Simulation summary

rhombohedral CdMgTe5Zn3 (space group R3m, No. 160) by PET-OMat-S+D3(BJ) (machine-learned potential) → elastic stiffness c44 13.93 GPa, Poisson's ratio νH in the Hill approximation 0.331, longitudinal sound speed in the polycrystalline material 3.490 km/s, speed of sound (shear waves, polycrystal) 1.755 km/s, Debye temperature ΘD from the average sound velocity 187.7 K
MgLaGa2Al (space group I-4m2) by MACE-MPA-0 (machine-learned potential) → elastic stiffness c44 48.17 GPa, Poisson's ratio νH in the Hill approximation 0.237, longitudinal sound speed in the polycrystalline material 4.968 km/s, speed of sound (shear waves, polycrystal) 2.915 km/s, Debye temperature ΘD from the average sound velocity 345.5 K
tetragonal BeCdHg2Te4 (space group I-42m, No. 121) by PET-MAD-S 1.6 (machine-learned potential) → elastic stiffness c44 24.73 GPa, largest normal-mode wavenumber at the simulation cell's Brillouin-zone center 392.4 cm-1, alloy formation enthalpy from the I-42m parent compounds CdHg3Te4 and CdBe3Te4 -4.258 meV per atom, Poisson's ratio νH in the Hill approximation 0.319, longitudinal sound speed in the polycrystalline material 3.151 km/s, speed of sound (shear waves, polycrystal) 1.624 km/s
tetragonal Ge2LaNiPd (space group P4/nmm, No. 129) by SevenNet-l3i5 (machine-learned potential) → elastic stiffness c44 39.65 GPa, Poisson's ratio νH in the Hill approximation 0.372, longitudinal sound speed in the polycrystalline material 4.375 km/s, speed of sound (shear waves, polycrystal) 1.972 km/s, Debye temperature ΘD from the average sound velocity 250.5 K
rhombohedral Cu3Si2 (space group R-3m, No. 166) by PET-OMat-S (machine-learned potential) → elastic stiffness c44 54.08 GPa, Poisson's ratio νH in the Hill approximation 0.365, longitudinal sound speed in the polycrystalline material 5.152 km/s, speed of sound (shear waves, polycrystal) 2.377 km/s, Debye temperature ΘD from the average sound velocity 342.7 K
wurtzite CdSe (space group P63mc) by PBEsol → elastic stiffness c44 12.78 GPa, Poisson's ratio νH in the Hill approximation 0.370, longitudinal sound speed in the polycrystalline material 3.580 km/s, speed of sound (shear waves, polycrystal) 1.627 km/s, Debye temperature ΘD from the average sound velocity 179.3 K; vs observed: C44 = 13.17 GPa (hexagonal, single crystal, constant electric field), Poisson's ratio = 0.37, longitudinal speed of sound = 3.68 km/s (polycrystal, 295 K, ultrasonic pulse-echo), transverse speed of sound = 1540 m/s (hexagonal, class 6mm, piezoelectrically stiffened shear mode v4D), Debye temperature = 181 K
rhombohedral Br2CsF12Rb (space group R-3m, No. 166) by PET-MAD-S 1.6 (machine-learned potential) → elastic stiffness c44 1.36 GPa, largest normal-mode wavenumber at the simulation cell's Brillouin-zone center 584.6 cm-1, alloy formation enthalpy from the R-3m parent compounds CsBrF6 and RbBrF6 1.871 meV per atom, Poisson's ratio νH in the Hill approximation 0.353
tetragonal Ir2PdTi3 (space group P4/mmm, No. 123) by PET-OMat-S (machine-learned potential) → elastic stiffness c44 68.75 GPa, Poisson's ratio νH in the Hill approximation 0.353, longitudinal sound speed in the polycrystalline material 4.859 km/s, speed of sound (shear waves, polycrystal) 2.317 km/s, Debye temperature ΘD from the average sound velocity 312.4 K
rhombohedral BiI6In2Na (space group R3, No. 146) by MACE-MPA-0 (machine-learned potential) → elastic stiffness c44 3.68 GPa, Poisson's ratio νH in the Hill approximation 0.379
trigonal Hf3N6TaZr2 (space group P3m1, No. 156) by MACE-MPA-0 (machine-learned potential) → elastic stiffness c44 129.8 GPa, Poisson's ratio νH in the Hill approximation 0.261
tetragonal AuMgZn2 (space group I4/mmm, No. 139) by PET-MAD-S 1.6 (machine-learned potential) → elastic stiffness c44 26.94 GPa, Poisson's ratio νH in the Hill approximation 0.370, longitudinal sound speed in the polycrystalline material 3.455 km/s, speed of sound (shear waves, polycrystal) 1.569 km/s, Debye temperature ΘD from the average sound velocity 209.8 K
HfMoSi (space group P-62m) by PET-OMAD-S (machine-learned potential) → elastic stiffness c44 110.3 GPa, Poisson's ratio νH in the Hill approximation 0.282, longitudinal sound speed in the polycrystalline material 5.384 km/s, speed of sound (shear waves, polycrystal) 2.968 km/s, Debye temperature ΘD from the average sound velocity 389.7 K
rhombohedral CoFeMn2 (space group R3m, No. 160) by MACE-MPA-0 (machine-learned potential) → elastic stiffness c44 67.17 GPa, Poisson's ratio νH in the Hill approximation 0.285, longitudinal sound speed in the polycrystalline material 5.461 km/s, speed of sound (shear waves, polycrystal) 2.996 km/s, Debye temperature ΘD from the average sound velocity 449.2 K
tetragonal LuMgNO (space group P4/mmm, No. 123) by HSE06 → elastic stiffness c44 139.8 GPa, Poisson's ratio νH in the Hill approximation 0.191, longitudinal sound speed in the polycrystalline material 6.580 km/s, speed of sound (shear waves, polycrystal) 4.069 km/s, Debye temperature ΘD from the average sound velocity 584.4 K
tetragonal AgAlRuTi (space group I-4m2, No. 119) by PBEsol → elastic stiffness c44 68.73 GPa
hexagonal AlAuNb (space group P63/mmc, No. 194) by MACE-MPA-0 (machine-learned potential) → elastic stiffness c44 64.07 GPa, Poisson's ratio νH in the Hill approximation 0.339, longitudinal sound speed in the polycrystalline material 4.592 km/s, speed of sound (shear waves, polycrystal) 2.265 km/s, Debye temperature ΘD from the average sound velocity 295.6 K